First-principles data

ordered GaAs0.25P0.75 (space group P-43m) by GFN1-xTB (tight binding) -> volume 22.8 Å³/atom
W2Mo intermetallic (space group Fmmm) by DFT-PBEsol -> volume 15.6 Å³/atom
gallium(III) antimonide by DFT-PBE -> volume 30.3 Å³/atom
ordered Ga0.6Al0.4P (space group R3m) by DFT-PBEsol -> volume 20.2 Å³/atom
Pb3SiGe4 (space group P-43m) by DFT-PBE -> volume 30.0 Å³/atom
hexagonal nickel monotelluride by CHGNet 0.3.0 (machine-learned potential) -> volume 18.4 Å³/atom [measured: volume 18.15 Å³/atom (diffraction)]
TaMoN (tantalum molybdenum nitride) (space group P4/nmm) by DFT-PBE -> volume 12.5 Å³/atom [measured: volume 12.34 Å³/atom (diffraction)]
2H-carborundum by DFT-PBE -> volume 10.5 Å³/atom [measured: volume 10.34 Å³/atom (diffraction)]
SiGe7 (space group R3) by Tersoff (force field) -> volume 20.6 Å³/atom
Sn3Hf3S6Te5Se (space group P31m) by PBE+D3(BJ) -> volume 25.8 Å³/atom
W2MoSi6 (space group C2/m) by SevenNet-l3i5 (machine-learned potential) -> volume 13.7 Å³/atom
orthorhombic magnesium silicon nitride (space group Pna21) by PET-OMAD-S (machine-learned potential) -> volume 10.7 Å³/atom
AlBP2 (space group P-4m2) by DFT-r2SCAN -> volume 15.9 Å³/atom
ordered MgIn0.5Ga1.5O4 (space group R-3m) by PW91 -> volume 11.6 Å³/atom
ScIn3O6 (scandium indium oxide) (space group Pc) by MACE-MPA-0 (machine-learned potential) -> volume 12.5 Å³/atom
ordered Si0.5Ge0.5 (space group R-3m) by DFT-PBE -> volume 22.1 Å³/atom